DFT results

compound; symmetry; functional; evGW0 direct band gap [eV]; measured
BeGeAs₂; I4̄2d; evGW0 from r2SCAN; 1.95; -
RbInH2; Cmcm; evGW0 from r2SCAN; 2.15; -
Rb2(SH)I; P21/m; evGW0 from r2SCAN; 6.36; -
ordered Mg₀.₂₅Hg₀.₅Cd₀.₂₅Se; I4̄2m; evGW0 from r2SCAN; 1.40; -
LaAsTe; Pnma; evGW0 from r2SCAN; 0.60; -
InGeSe₃; P3̄1m; evGW0 from r2SCAN; 2.07; -
InGeSe; R-3m; evGW0 from r2SCAN; 0.87; -
CaSc₂S₄; Pnma; evGW0 from r2SCAN; 3.10; -
chalcopyrite magnesium silicon arsenide; I4̄2d; evGW0 from r2SCAN; 2.18; optical gap = 1.83 eV (at an unstated temperature)
barium zincate; P3₁21; evGW0 from r2SCAN; 4.73; -
AlNbCl₈; Cmcm; evGW0 from r2SCAN; 5.24; -
NaAg₂₃S₈F₈; P1; evGW0 from r2SCAN; 1.57; -
NbSeBr₃; P2/c; evGW0 from r2SCAN; 2.22; -
chalcopyrite-type BeSiP₂; -; evGW0 from r2SCAN; 2.19; -
SrSi₇P₁₀; P1; evGW0 from r2SCAN; 1.69; -
Ag24S8ClF7; R3; evGW0 from r2SCAN; 2.04; -